{"formula": "GaTi₂", "sg": "P6₃/mmc", "case": "-3% (0001) biaxial strain", "xc": "DFT (PBEsol)", "phonon-limited resistivity at 300 K [μΩ cm]": 49.5}
{"formula": "ZnAl2Se4", "sg": "I-4", "xc": "DFT-LDA", "mean electron mass [m_e]": 0.19}
{"formula": "Mo₂WNb", "sg": "Fm-3m", "xc": "r2SCAN meta-GGA", "elastic constant C44 [GPa]": 94.35, "Drude plasma energy (mean over directions) [eV]": 7.614, "resistivity times mean free path, ρλ (mean over directions) [10⁻¹⁶ Ω m²]": 7.416, "Poisson's ratio (Hill average)": 0.306, "longitudinal speed of sound in a polycrystal [km/s]": 5.886, "transverse speed of sound in a polycrystal [km/s]": 3.114}
{"formula": "Zn₂Li₂AsP", "sg": "P-4m2", "xc": "DFT-LDA", "energy of mixing from LiZnP and LiZnAs in the F-43m structure [meV/atom]": 4.432}
{"formula": "TiWHfC₃", "sg": "P3m1", "xc": "r2SCAN meta-GGA", "energy of formation [eV/atom]": -0.72}
{"formula": "Pb₂BaAs₂", "sg": "P-3m1", "xc": "DFT (PBEsol)", "shear modulus (Hill average) [GPa]": 7.51, "Young's modulus (Hill average) [GPa]": 21.10, "elastic constant C11 [GPa]": 56.19, "elastic constant C12 [GPa]": 51.44, "elastic constant C13 [GPa]": 26.10, "elastic constant C33 [GPa]": 37.80}
{"formula": "CaAl2Si2-type Cd₂BaAs₂", "sg": "P-3m1", "xc": "DFT (PBEsol)", "elastic constant C33 [GPa]": 85.32, "elastic constant C44 [GPa]": 24.11, "Poisson's ratio (Hill average)": 0.266, "longitudinal speed of sound in a polycrystal [km/s]": 3.752, "transverse speed of sound in a polycrystal [km/s]": 2.120, "elastic Debye temperature [K]": 234.8}
{"formula": "cubic ZnS", "case": "-1.2% (001) biaxial strain", "observed": "unstrained ZnS (F-43m): transverse speed of sound = 2.78 km/s (from the shear modulus and density); unstrained ZnS (zincblende, F-43m): Debye temperature = 315 K", "xc": "DFT (PBEsol)", "transverse speed of sound in a polycrystal [km/s]": 2.838, "elastic Debye temperature [K]": 354.8}
{"formula": "MoNbTaP₃", "sg": "P3m1", "xc": "DFT (PBEsol)", "elastic constant C33 [GPa]": 445.3, "elastic constant C44 [GPa]": 200.6, "Drude plasma energy (mean over directions) [eV]": 3.488, "Drude plasma energy (in the basal plane) [eV]": 3.532, "Drude plasma energy (along c) [eV]": 3.397, "resistivity times mean free path, ρλ (mean over directions) [10⁻¹⁶ Ω m²]": 17.88}
{"formula": "Ga₂AlCu₃O₆", "sg": "C2/m", "xc": "DFT (PBEsol)", "shear modulus (Hill average) [GPa]": 68.09, "Young's modulus (Hill average) [GPa]": 180.4, "highest zone-centre vibration of the computed cell [cm⁻¹]": 720.9, "energy of mixing from CuGaO2 and CuAlO2 in the R-3m structure [meV/atom]": 4.966, "Poisson's ratio (Hill average)": 0.325, "longitudinal speed of sound in a polycrystal [km/s]": 6.667}
{"formula": "Cd₂BaSb₂", "sg": "P-3m1", "xc": "PET-OMAD-S (machine-learned potential)", "elastic constant C44 [GPa]": 6.81, "Poisson's ratio (Hill average)": 0.353, "longitudinal speed of sound in a polycrystal [km/s]": 2.985, "transverse speed of sound in a polycrystal [km/s]": 1.422, "elastic Debye temperature [K]": 150.9}
{"formula": "InNaO₂", "sg": "R-3m", "xc": "DFT (PBEsol)", "remark": "without LO-TO splitting", "top optical phonon [cm-1]": 534}